Simulation summary

compound & symmetry & case & theory & result & expt. \\
\hline
tetragonal GeSn & P4/nmm, No. 129 & - & DFT (PBEsol) & cell parameter a 3.363 Å; c-axis lattice parameter 7.903 Å; mass density 7.111 g cm⁻³; mean NN distance 2.958 Å & - \\
CN & Pnnm & -1% uniaxial strain along [010] & hybrid DFT (HSE06) & cell parameter a 3.924 Å; unit-cell edge length b 5.210 Å; c-axis lattice parameter 2.358 Å; mass density 3.586 g cm⁻³; mean NN distance 1.422 Å; minimum distance from C to its nearest neighbors 1.422 Å & CN (Pnnm): a = 3.935 Å (single crystal, synchrotron single-crystal XRD, on the paper's own axes) \\